Ru3Co3Al2 (P-6m2, No. 187) by vdW-DF2 => theoretical band gap Eg 0.00 eV
ordered In0.25Ga0.75As (P-4m2, No. 115) by DFT-PBEsol (remark: doubtful: the gap is so narrow that the bands may be crossed or inverted) => theoretical smallest direct gap 0.084 eV [measured: In0.25Ga0.75As (alloy, F-43m): band gap 1.18 eV (film, strained on GaAs, optical measurement)]
AgLiH2O2 (Pm, No. 6) by DFT-PBEsol => enthalpy of formation -0.96 eV per atom
Li3PS2Se2 (Fmm2, No. 42), ε_[001] = -1.5%, uniaxial by rSCAN => theoretical smallest direct gap 2.042 eV
TlGaSeTe (P3m1), -1.2% biaxial strain in the (0001) plane by PET-OMat-S+D3(BJ) (machine-learned potential) => volume 29.7 Å3/atom
wurtzite cadmium monoxide (P63mc, No. 186) by DFT-PBEsol => volume 16.3 Å3/atom [measured: CdO (Fm-3m): volume 12.95 Å³/atom (diffraction)]
Rb2Te (dirubidium telluride) (Fm-3m, No. 225) by PET-OMat-S (machine-learned potential) => longitudinal wave speed cL in a polycrystal 2.478 km/s, transverse acoustic velocity vT in polycrystalline form 1.339 km/s, θD^el 118.4 K
BiFe2CoO6 (P21/c, No. 14) by PBE+U => volume 12.2 Å3/atom
ordered Hf0.5Zr0.5O2 (P-4m2, No. 115), -1.5% equibiaxial strain in (001), other strain components zero by MACE-MPA-0 (machine-learned potential) (remark: without LO-TO splitting) => ω_max(Γ) 663 cm^-1
K4CdAsP (R3m, No. 160) by r²SCAN+D3(BJ) => enthalpy of formation -0.51 eV per atom
MnFeCo (I4mm, No. 107), -3% strain along [110], no Poisson relaxation by BLYP (remark: doubtful) => theoretical band gap Eg 0.00 eV
TaW3S2Se6 (Pm, No. 6), ε_[001] = +1.5%, uniaxial by DFT (LDA) => electronic DOS in a window of about ±0.4 eV centered on the Fermi energy 0.261 states/eV per atom, E_strained − E_unstrained 0.991 meV per atom, axial stress under uniaxial loading (tensile positive) 1.046 GPa